WMo3S6Se2 (Cm), neutral S vacancy (site 3 of 6), 24-atom cell / PBE0 / theoretical largest energy gap near the Fermi level 1.265 eV / theoretical E_gap (HOMO-LUMO) 1.265 eV
zinc telluride (F-43m) / AM05 / theoretical largest energy gap near the Fermi level 1.056 eV / theoretical E_gap (HOMO-LUMO) 1.056 eV [experiment: band gap = 2.39 eV (2 K)]
2H-molybdenum diselenide, neutral molybdenum vacancy, 24-site supercell / PBE0 (remark: doubtful) / theoretical largest energy gap near the Fermi level 0.821 eV / theoretical E_gap (HOMO-LUMO) 0.821 eV [experiment: undoped MoSe2 (2H, P63/mmc): band gap = 1.1 eV (indirect, bulk)]
MgZn₅Se₆ (Pmm2) / DFT (LDA) / theoretical largest energy gap near the Fermi level 1.218 eV / theoretical E_gap (HOMO-LUMO) 1.218 eV
BiSb₃Te₆, neutral tellurium vacancy (site 6 of 6) in a sheet, 20-site supercell / DFT (LDA) / theoretical largest energy gap near the Fermi level 0.304 eV / theoretical E_gap (HOMO-LUMO) 0.304 eV
SnSi4C5 (I-4) / hybrid DFT (HSE06) / theoretical largest energy gap near the Fermi level 2.489 eV / theoretical E_gap (HOMO-LUMO) 2.489 eV
tungstenite (tungsten disulphide) (P6₃/mmc) / DFT (r2SCAN) / theoretical largest energy gap near the Fermi level 1.118 eV / theoretical E_gap (HOMO-LUMO) 1.118 eV [experiment: band gap = 1.49 eV (scanning tunnelling spectroscopy)]
zinc-blende AlP (F-43m), neutral Al vacancy, 54-atom cell / PBE0 (remark: doubtful) / theoretical largest energy gap near the Fermi level 1.779 eV [experiment: undoped AlP (zincblende, F-43m): band gap = 2.45 eV (298 K, indirect)]
Ga₃AlN₄ (Pmc2₁) / DFT (LDA) / theoretical largest energy gap near the Fermi level 2.189 eV / theoretical E_gap (HOMO-LUMO) 2.189 eV [experiment: Al0.25Ga0.75N (alloy, amorphous): optical gap = 4.1 eV (film, from transmission cutoff near 300 nm, UV-visible transmission)]
sodium cuprate(III) (C2/m), fluorine at the oxygen position, doped with 16.7% fluorine / hybrid DFT (HSE06) / theoretical largest energy gap near the Fermi level 1.066 eV / theoretical E_gap (HOMO-LUMO) 0.341 eV / net μ_spin per cell 1 μ_B / maximum local spin moment 0.482 μ_B
Al₆P₅N (P31m), neutral nitrogen-on-phosphorus antisite defect (site 1 of 2), 36-site supercell / DFT (PBEsol) / theoretical largest energy gap near the Fermi level 1.444 eV / theoretical E_gap (HOMO-LUMO) 1.444 eV
MgO (I4/mmm), under +0.8% of biaxial strain in the (001) plane / hybrid DFT (HSE06) / theoretical largest energy gap near the Fermi level 6.028 eV / theoretical E_gap (HOMO-LUMO) 6.028 eV [experiment: unstrained MgO (Fm-3m): band gap = 7.7 eV (direct, optical)]
W3MoO12 (P4mm) / hybrid DFT (HSE06) / theoretical largest energy gap near the Fermi level 1.164 eV / theoretical E_gap (HOMO-LUMO) 1.164 eV
Ge₃Si₃N₈ (P-6), neutral native germanium interstitial, 28-site supercell / DFT (LDA) / theoretical largest energy gap near the Fermi level 2.624 eV / theoretical E_gap (HOMO-LUMO) 0.173 eV
Cd2SeTe (R3m), P substituting for Te, 25% P / DFT (r2SCAN) / theoretical largest energy gap near the Fermi level 0.722 eV / theoretical E_gap (HOMO-LUMO) 0.000 eV
Pb₃ZrTi₂O₉ (Pmm2), neutral zirconium-on-lead antisite defect (site 2 of 2), 30-site supercell / PBEsol0 / theoretical largest energy gap near the Fermi level 3.582 eV / theoretical E_gap (HOMO-LUMO) 0.000 eV